crystal	space group	system	theory	remark	result	experimental value
Se	P3121	-2.4% biaxial strain in the (0001) plane	PBE+D3(BJ)	without LO-TO splitting	highest zone-center phonon 198 cm-1	unstrained Se (trigonal, P3121): highest zone-centre phonon = 237 cm⁻¹ (A1 mode, Raman scattering)
low cristobalite (silicon dioxide)	-	-	PBE	without LO-TO splitting	highest zone-center phonon 1173 cm-1	highest zone-centre phonon = 1196 cm⁻¹ (powder, infrared spectroscopy)
MoReSn2S8	P3m1	-	PBEsol	-	density of states within about 0.4 eV of the Fermi level 0.233 states/eV per atom	-
cubic PbHfO3	Pm-3m	-	PBE	-	electron effective mass 0.28 m_e	-
orthorhombic Nb₂CN	Pmmm, No. 47	+2.25% uniaxial deformation along [010], cell otherwise fixed	PBE	-	density of states within about 0.4 eV of the Fermi level 0.438 states/eV per atom; energy relative to the unstrained cell 8.404 meV/atom; uniaxial stress, positive in tension 10.75 GPa	-
fct iron platinum	-	(001)-plane biaxial strain: +1%	LDA (VWN)	-	theoretical band gap 0.0 eV	-
L11 NiCu	R-3m	-	vdW-DF-C09	-	density of states within about 0.2 eV of the Fermi level 0.866 states/eV per atom; mean Fermi velocity 3.460 10⁵ m/s	-
cubic AuAl	Fd3̄m, No. 227	-	SCAN	without LO-TO splitting	highest zone-center phonon 244 cm-1	-